Computed values

## PdIn3 [I-4]
r²SCAN results
bulk modulus: 74 GPa

## Ta4H3 [I-43d]
r²SCAN+rVV10 results
volume: 11.2 Å³/atom

## tetragonal Nb$_{4}$SiS$_{4}$ [I4/mcm], (100) surface plane
GGA-PBEsol results
surface energy: 0.01 J/m2

## monoclinic CeTe$_{2}$O$_{6}$ [P2$_{1}$/c]
r²SCAN results
energy of formation: -1.92 eV/atom

## rhombohedral SrLaAlZrO$_{6}$ [R3], O monovacancy
the study of a defect (r²SCAN, against HSE06's band edges) results
mid-gap formation energy of an O vacancy at the oxygen-poor limit: -0.72 eV

## tetragonal LiAlGeSiN$_{4}$ [I$\bar{4}$], Li monovacancy
r²SCAN, against HSE06's band edges results
defect's acceptor level, above the valence-band top: 1.51 eV
defect's deepest level, from the nearer band edge: 1.51 eV

## trigonal Hf$_{4}$Ti$_{2}$TlPbB$_{10}$ [P3m1]
r²SCAN, with faces that a learned potential relaxed and DFT didn't results
formation energy of a 5 nm particle, from slabs that a learned potential relaxed and DFT didn't: -0.700 eV per atom

## MgBe3TeSe3 [Pmn21]
r²SCAN results
density: 4.19 g/cm³
energy above competing phases: 70 meV/atom
cohesive energy: 3.77 eV/atom

## tetragonal Cu$_{2}$Hg$_{2}$Zn [I4/mmm]
r²SCAN results
net moment: 0.00 μB/atom

## rhombohedral LiBeVO$_{4}$ [R3]
r²SCAN results
bulk modulus: 88 GPa

## tetragonal In$_{2}$TeS$_{2}$ [I4$_{1}$md], carriers: electrons
PBEsol, with the gap widened to HSE06's results
electronic permittivity with the gap widened to HSE06's: 5.2
static permittivity with the gap widened to HSE06's: 8.1

## rhombohedral Zr$_{3}$Ti$_{4}$N$_{8}$ [R$\bar{3}$m], He interstitial
r²SCAN results
remark: in a cell of 15 atoms
binding energy of one added He atom: -0.82 eV
volume that one added He atom takes up: 1.7 Å³

## orthorhombic Ba$_{2}$CaH$_{6}$ [Cmce]
r²SCAN results
volume: 18.9 Å³/atom

## hexagonal Hf$_{11}$Sn$_{2}$N$_{10}$ [P$\bar{6}$m2]
r²SCAN results
volume: 13.1 Å³/atom

## monoclinic LuTiO$_{3}$ [Cc]
r²SCAN results
shear modulus: 84 GPa
Young's modulus: 217 GPa

## triclinic ScSiTe$_{3}$ [P$\bar{1}$]
r²SCAN+rVV10 results
net moment: 0.00 μB/atom

## monoclinic CuMnS$_{2}$ [Cm]
r²SCAN results
density: 4.37 g/cm³
energy above competing phases: 26 meV/atom
cohesive energy: 3.94 eV/atom
states at Fermi level: 0.29 per eV per atom

## monoclinic Ti$_{17}$S$_{18}$ [C2]
r²SCAN results
shear modulus: 94 GPa
Young's modulus: 229 GPa

## monoclinic Ba$_{4}$Ti$_{4}$Ge$_{5}$O$_{22}$ [C2/m]
HSE results
energy of formation: -2.59 eV/atom

## trigonal YCu$_{2}$ScTeSe$_{3}$ [P3m1]
HSE results
net moment: 0.00 μB/atom

## orthorhombic InAl$_{3}$P$_{4}$ [Pmc2$_{1}$]
r²SCAN results
volume: 21.7 Å³/atom

## Au8RuSb7F48 [P-1]
r²SCAN+rVV10 results
remark: the magnetic order is undecided
largest atomic moment: 1.50 μB
magnetisation: 0.04 T
lead of parallel spins over the best other order: 0.0 meV per magnetic atom

## monoclinic Cu$_{2}$CdO$_{4}$ [P2/c]
r²SCAN results
shear modulus: 26 GPa
Young's modulus: 71 GPa

## OsIrSiP3 [Pm], (001) surface
r²SCAN results
surface energy: 1.77 J/m2

## cubic Ta$_{3}$V$_{3}$C [Fd$\bar{3}$m]
r²SCAN results
elongation of the equilibrium shape: 1
flatness of the equilibrium shape: 1
share of the equilibrium shape on its main form of face: 51 %
mean surface energy of the equilibrium shape: 2.92 J/m²
formation energy of a 5 nm particle: -0.020 eV per atom
sphericity of the equilibrium shape: 0.95

## hexagonal BeBCN$_{3}$ [P6$_{3}$/m]
r²SCAN results
mean electron mass: 0.39 m_e

## monoclinic silver antimonate [C2/m]
r²SCAN results
volume: 14.1 Å³/atom
experiment: AgSbO3 (Fd-3m): volume = 13.44 Å³/atom (298 K, diffraction)

## triclinic Al$_{31}$Bi$_{2}$Sb$_{15}$As$_{16}$ [P1]
HSEsol results
calculated band gap with spin-orbit coupling: 0.79 eV
density: 4.32 g/cm³
energy above competing phases: 63 meV/atom

## orthorhombic CaHf$_{4}$N$_{6}$ [Cmcm], (130) surface plane
r²SCAN results
remark: on (130), C next to Hf, H to N
energy of CH4's fragments side by side in r2SCAN: -0.46 eV

## hexagonal La$_{3}$Th$_{2}$Ge$_{3}$ [P6$_{3}$/mcm]
r²SCAN results
energy of formation: -0.73 eV/atom

## orthorhombic ScHf$_{3}$N [Pmn2$_{1}$], neutral N monovacancy, nitrogen-rich environment
r²SCAN results
defect formation energy: 4.16 eV

## hexagonal Hf$_{2}$GaN [P6$_{3}$/mmc]
r²SCAN results
density: 11.90 g/cm³
energy above competing phases: 46 meV/atom
cohesive energy: 6.30 eV/atom
states at Fermi level: 0.29 per eV per atom